First-principles data

With r²SCAN+rVV10, we obtain for monoclinic C<sub>2</sub>H<sub>5</sub>N<sub>4</sub>O<sub>3</sub>PZn (space group P2<sub>1</sub>/c) a V/N of 10.8 Å³ per atom. Experiment gives it a volume of 11.30 Å³/atom (298 K, diffraction). Calculations on BaTiTe3 (space group P63/mmc) with r²SCAN+rVV10 yield a V/N of 31.8 Å³ per atom. With DFT (r2SCAN), we obtain for tetragonal Ca<sub>2</sub>Rh<sub>5</sub>InAs<sub>2</sub> (space group P4/mbm) a V/N of 17.2 Å³ per atom. Calculations on TiW (space group P21/m) with DFT (r2SCAN) yield a V/N of 16.1 Å³ per atom. With r²SCAN+U, we obtain for orthorhombic Rb<sub>2</sub>CoF<sub>5</sub> (space group Pmmm) a V/N of 18.7 Å³ per atom. With DFT (r2SCAN), we obtain for K2BC3N3 (space group Fdd2) a V/N of 17.8 Å³ per atom. With DFT (r2SCAN), we obtain for Ba2CuTeO6 (space group #12) a V/N of 14.2 Å³ per atom. As measured, Ba2CuTeO6 (I4/m) has a volume of 13.50 Å³/atom (diffraction). Calculations on Sr3In2Ge (space group Cmcm) with DFT (r2SCAN) yield a V/N of 33.7 Å³ per atom.